Simulation summary

According to ensemble Monte Carlo (on r2SCAN's valleys corrected by HSE06), InGaSe3 [R3m] (bands: hse06, direction: fastest, kelvin: 300, field: 100, length: 50) has a transient electron drift velocity averaged over the initial 50 nm at 100 kV/cm of 3.57 10⁷ cm/s and a Monte Carlo electron mobility along the field of 910 cm² V⁻¹ s⁻¹.
At the HSE level, TeO2 [Pnma] shows a calculated direct gap Eg^dir of 4.43 eV. In the lab, TeO2 (alpha-TeO2 (paratellurite), P41212) shows a smallest direct gap of 3.79 eV (powder, diffuse reflectance spectroscopy).
According to r2SCAN+D4, Hg3O2 [Cc] has a calculated energy band gap of 1.52 eV.
According to r²SCAN, LiUCo2B8 [Pmc21] has an E_f of -0.33 eV atom⁻¹.